DFT results

We ran r2SCAN on SnCaSe3 (space group Pnma) and found that its D_calc is 5.060 g/cm^3, its nearest-neighbor distance averaged over all atoms is 2.744 Å, its lattice parameter a is 7.405 Å, its b lattice parameter is 10.06 Å, its lattice constant c is 6.969 Å and its d_avg (Se site to first-shell neighbours) is 2.771 Å.

When Au2BaSb2 (space group P21/m) is calculated with HSE03+SOC, the density of states within about 0.2 eV of the Fermi energy is 0.306 states/eV per atom.

We ran PBEsol on Ni4PdSr (space group P-6m2) and found that its net magnetic moment μ is 0.35 Bohr magnetons per atom.

We ran r2SCAN on AuGeSb (space group P213) (on the lattice of AuSnSb) and found that its nearest-neighbor distance averaged over all atoms is 2.732 Å and its ⟨d⟩ from the Ge site to its 4 NNs is 2.729 Å.

When Sb4O7 (space group P-1) (on the lattice of Bi4O7) is calculated with PBEsol (remark: without LO-TO splitting), the ω_max(Γ) is 693 cm-1.

We ran HSE06 on AgLiSe (space group Cmme) and found that its D_calc is 4.841 g/cm^3, its nearest-neighbor distance averaged over all atoms is 2.531 Å, its lattice parameter a is 6.228 Å, its b lattice parameter is 6.792 Å, its lattice constant c is 6.284 Å and its ⟨d⟩ from the Se site to its 6 NNs is 2.561 Å.

We ran AM05 on NiMoTi2 (space group Fm-3m) and found that its density of states within about 0.2 eV of the Fermi energy is 0.521 states/eV per atom and its average electron speed at the Fermi level is 3.490 10⁵ m/s.

When B19 AuTi is calculated with r2SCAN, the average electron speed at the Fermi level is 3.648 10⁵ m/s, the spin polarization near E_F is 11.88 % and the largest on-site spin moment is 0.991 Bohr magnetons. Measurements on it find an ordered moment of 0.15 μB (orthorhombic Pmma, for Ti, neutron diffraction).

We ran HSE06 on AlScN2 (space group C2/m) and found that its ⟨d⟩ from the Al site to its 4 NNs is 1.981 Å.

When Al4C2SSe (space group I-4) (+5.4% shear strain between [100] and [001]) is calculated with PBEsol (remark: without LO-TO splitting), the ω_max(Γ) is 759 cm-1.

We ran HISS on C3Si2 (space group I41/amd) and found that its volume per atom is 9.1 A^3/atom.

When Ge2MnSe4 (space group R-3m) (at 2 GPa) is calculated with r2SCAN+rVV10 (remark: without LO-TO splitting), the ω_max(Γ) is 265 cm-1.

When GaRhSr (space group P4/nmm) (+0.75% biaxial strain in the (001) plane) is calculated with r2SCAN+SOC, the volume per atom is 24.1 A^3/atom.

When InAsS3Se (space group P1) is calculated with r2SCAN+D3(BJ), the theoretical minimum direct band gap is 2.275 eV.

We ran PET-MAD-S 1.6 (machine-learned potential) on zinc-blende InSb (space group F-43m) (remark: without LO-TO splitting) and found that its ω_max(Γ) is 176 cm-1. In experiments on it, the highest zone-centre phonon is 179.6 cm⁻¹ (zincblende, 300 K, polarized micro-Raman).

When Au2InGaO4 (space group P-6m2) is calculated with PBEsol, the elastic constant C33 is 403.0 GPa, the elastic constant C44 is 22.14 GPa, the ν (Hill average) is 0.373, the polycrystalline P-wave velocity is 4.521 km/s, the transverse elastic wave velocity in the polycrystal is 2.031 km/s and the Debye temperature (elastic) is 288.3 K.

When PdYAs (space group P-6m2) is calculated with optB88-vdW, the theoretical VBM–CBM gap is 0.00 eV.

We ran r2SCAN+D4 on Be3P2 (space group P63/mmc) and found that its volume per atom is 13.5 A^3/atom.

We ran HSE06+BSE on AgCsSiF6 (space group P312) and found that its E_B of the lowest-lying direct exciton is 3.171 eV.

We ran r2SCAN on YAgSi (space group P-6m2) and found that its Debye temperature (elastic) is 319.6 K.

We ran r2SCAN+D3(BJ) on Sn2S2SeTe (space group P1) and found that its lattice parameter a is 3.829 Å, its b lattice parameter is 7.327 Å, its lattice constant c is 7.305 Å, its D_calc is 5.349 g/cm^3, its nearest-neighbor distance averaged over all atoms is 2.671 Å and its avg. distance from Sn to its 6 NNs is 2.704 Å.

When Cd2KCsCl4Br2 (space group I4/mmm) is calculated with PBEsol, the theoretical VBM–CBM gap is 1.28 eV.

When MgYCo4 (space group F-43m) is calculated with WC, the density of states within about 0.2 eV of the Fermi energy is 1.280 states/eV per atom, the spin polarization near E_F is -69.23 % and the largest on-site spin moment is 1.280 Bohr magnetons. Experimentally, MgYCo4 (F-43m) has an ordered moment of 1 μB (for Co, spontaneous magnetization per Co atom).

When Ti2VCN2 (space group I4/mmm) is calculated with PET-OMAD-S (machine-learned potential), the enthalpy of formation is -1.47 eV atom⁻¹.

When ScGaCu2O4 (space group P-3m1) (1 + 1 superlattice) is calculated with r2SCAN, the volume per atom is 11.9 A^3/atom.

We ran vdW-DF-cx on hcp Ru and found that its density of states within about 0.2 eV of the Fermi energy is 0.818 states/eV per atom and its average electron speed at the Fermi level is 6.435 10⁵ m/s.

When ReCaBr5Cl (space group P1) (on the lattice of CaMnBr5Cl) is calculated with r2SCAN+rVV10, the lowest Γ-point phonon frequency excluding acoustic modes (imaginary reported as negative) is 27.03 cm-1.

We ran QSGW on PtBaAs2O8 (space group C2/m) and found that its theoretical minimum direct band gap is 5.010 eV.

We ran r2SCAN on GaLiNiCa (space group R3m) (on the lattice of SrNiLiGa) and found that its nearest-neighbor distance averaged over all atoms is 2.635 Å and its ⟨d⟩ from the Ca site to its 11 NNs is 3.242 Å.

We ran PBEsol on SrAg5 (space group P6/mmm) and found that its density of states within about 0.2 eV of the Fermi energy is 0.394 states/eV per atom.

We ran r2SCAN on Ga3B2P5 (space group Imm2) and found that its volume per atom is 16.5 A^3/atom.

We ran r2SCAN on MgZnSe2 (space group I-42d) and found that its ⟨ε_∞⟩ is 5.178, its n_avg (long-wavelength limit, mean over directions) is 2.276 and its optical anisotropy Δn (n_e − n_o) is 0.016.